DFT results

hexagonal Ag2 Nb1 (space group P6/mmm, No. 191) was studied in BLYP, where its elastic constant C13 equals 48.05 GPa, its elastic constant C44 equals 24.52 GPa, its Poisson's ratio (Hill average) equals 0.324, its longitudinal speed of sound in a polycrystal equals 4.380 km/s, its transverse speed of sound in a polycrystal equals 2.233 km/s and its elastic Debye temperature equals 282.2 K.
kesterite Cu2ZnGeS4 (space group I-4) (-3% uniaxial strain along [110]) was studied in LDA, where its volume equals 17.5 Å³ per atom.
hexagonal K1 Na1 Rb1 Sb1 (space group P-6m2, No. 187) was studied in PET-MAD-S 1.6+D3(BJ) (machine-learned potential), where its elastic Debye temperature equals 179.2 K.
Within MS1, cubic Pu1 Sn1 (space group Fm-3m, No. 225) (remark: not the ground state) is found to have a formation energy of -0.04 eV per atom.
Within HSEsol, orthorhombic S3 Sn4 Te1 (space group Amm2, No. 38) is found to have a calculated band gap of 0.00 eV.
Within DD-PBE0, rhombohedral Cs1 S1 Sc1 Se1 (space group R3m, No. 160) is found to have a calculated smallest direct gap of 3.165 eV.
hexagonal C2 Mo1 Ti2 (space group P-6m2, No. 187) was studied in BEEF-vdW, where its volume equals 12.2 Å³ per atom.
Pd3Ag2 (space group P4/mmm) (-1% biaxial strain in the (001) plane) was studied in r2SCAN, where its density of states within about 0.2 eV of the Fermi level equals 0.724 states/eV per atom, its energy relative to the unstrained cell equals 1.163 meV/atom and its mean in-plane stress, positive in tension equals -1.443 GPa.
hexagonal K1 Se2 Ta1 (space group P6_3/mmc, No. 194) was studied in r2SCAN, where its bulk modulus equals 67 GPa.
Within rSCAN, a free-standing 2D crystal of Ge3 S4 Se1 Te1 (lattice fixed to that of Sn3TeSeS4) (remark: doubtful) is found to have an electron effective mass of 0.35 electron masses.
As4Te3 (space group R-3m) (on the lattice of As4Se3) was studied in HSE06+D3(BJ), where its calculated band gap equals 0.00 eV.
Experiment gives Cd1 S1 (P63mc) at ambient pressure a band gap of 2.5 eV. rhombohedral Cd1 S1 (space group R3m, No. 160) (at 4.5 gigapascals) was studied in HSE06, where its calculated band gap equals 2.31 eV.
Within PBEsol, tetragonal B1 Co6 Pb1 Sn1 (space group P4_2/mmc, No. 131) is found to have a formation energy of 0.03 eV per atom.
rhombohedral Al3 Nb2 Ni1 (space group R-3m, No. 166) was studied in LDA, where its volume equals 14.3 Å³ per atom.
Within LDA+U, trigonal Ni1 O6 Sr1 Te1 (space group P312, No. 149) is found to have a calculated band gap of 1.75 eV.
Within rVV10, triclinic C9H7As3 (space group P-1, No. 2) (at 1 gigapascals) (remark: without LO-TO splitting) is found to have a highest zone-center phonon of 3124 cm⁻¹.
As measured, Cr3Si (Pm-3n) has a volume of 11.81 Å³/atom (diffraction). A15 Cr3Si was studied in PBEsol, where its volume equals 11.2 Å³ per atom.
monoclinic Al8 Mo2 W1 (space group C2/m, No. 12) was studied in PBEsol, where its density of states within about 0.4 eV of the Fermi level equals 0.200 states/eV per atom.
Within r2SCAN, cubic Br6 Cs2 K1 V1 (space group Fm-3m, No. 225) (moments aligned ferromagnetically) is found to have a magnetic moment of 0.20 μB per atom.
tetragonal Ag1 B1 Cd1 Hg1 Se4 (space group I-4, No. 82) (+3% [100] uniaxial strain) was studied in GW (G₀W₀@r²SCAN), where its calculated band gap equals 0.67 eV.
Within vdW-DF3-opt2, tetragonal Br2 Ge1 I2 Rb2 (space group I4/mmm, No. 139) is found to have a hole mass (harmonic mean over directions) of 0.217 m_e.
Within HSE06, tetragonal Be1 Li2 Se4 Sn1 (space group I-4, No. 82) (at 1.5 gigapascals) is found to have a calculated smallest direct gap of 2.949 eV and a hole mass (harmonic mean over directions) of 0.536 m_e.
triclinic Cu2 Ga2 S1 Te3 (space group P1, No. 1) was studied in M08-SO, where its calculated band gap equals 3.47 eV.
Within HSE06, Hf3Zr3Ta2N2 (space group Fmmm) (on the lattice of Zr3Ti3Ta2N2) is found to have a density of states within about 0.2 eV of the Fermi level of 0.463 states/eV per atom.